Simulation summary

* Cs2KAuF6 (Fm-3m), fixed Cs2KCuF6 cell: DFT-PBEsol (remark: doubtful: the cells may be in different spin or electronic states, so their differences needn't come from the stated change; without LO-TO splitting) highest optical phonon frequency at Γ 520 cm-1
* Hg3MgS2Se2 (Cmm2): DFT-r2SCAN (remark: without LO-TO splitting) highest optical phonon frequency at Γ 329 cm-1
* In5P3As2 (Cm), at 2 GPa: DFT-r2SCAN (remark: without LO-TO splitting) highest optical phonon frequency at Γ 338 cm-1
* CdO (P63/m): DFT-PBEsol (remark: without LO-TO splitting) highest optical phonon frequency at Γ 538 cm-1; vs experiment: CdO (rocksalt, Fm-3m): highest zone-centre phonon 262 cm⁻¹ (infrared measurements)